DFT results

When K<sub>3</sub>TlTiO<sub>2</sub>F<sub>4</sub> (space group Cm) is calculated with r2SCAN+rVV10, the ΔH<sub>f</sub> is -2.86 eV per atom.
When La<sub>2</sub>Pd<sub>6</sub>Si (space group Fm-3m) is calculated with r²SCAN, the density is 9.24 g/cm3, the energy above the lowest-energy combination of other phases is 17 meV/atom, the cohesive energy per atom is 5.01 eV per atom and the total density of states (TDOS) at E<sub>F</sub> is 0.23 per eV per atom.
When ScHf9N12 (space group C2/m) (slab: large) is calculated with RPBE, the ΔE_H (RPBE) is -0.10 eV.
When the (10-10) surface of 2H-BaNiO3 (spin polarisation off) is calculated with r2SCAN+rVV10, the specific surface energy is 0.87 J m⁻².
Measurements on In2Te5 (C2/c) find a volume of 35.19 Å³/atom (diffraction). When In<sub>2</sub>Te<sub>5</sub> (space group C2/m) is calculated with r2SCAN+rVV10, the mean atomic volume is 34.7 Å³/atom.
When the (001) surface of Li2PrAlO4 (space group I-42m) is calculated with LDA (remark: 4f levels left out), the E<sub>vac</sub> − E<sub>VBM</sub> is 4.99 eV.
When Br on Se's site in Sc2TeSe2 (space group Immm) is calculated with a hydrogen-like model (on r2SCAN+rVV10's band mass) (remark: a hydrogen-like estimate), the HSE06-calculated depth ΔE of the deepest defect level from the closer of E<sub>c</sub> and E<sub>v</sub> is 0.02 eV and the ionisation energy of the Br donor (E<sub>CBM</sub> − E<sub>D</sub>) from HSE06 is 0.02 eV.
We ran r2SCAN+rVV10 on Hg<sub>3</sub>W<sub>8</sub>Se<sub>16</sub> (space group P-3m1) and found that its mean atomic volume is 22.7 Å³/atom.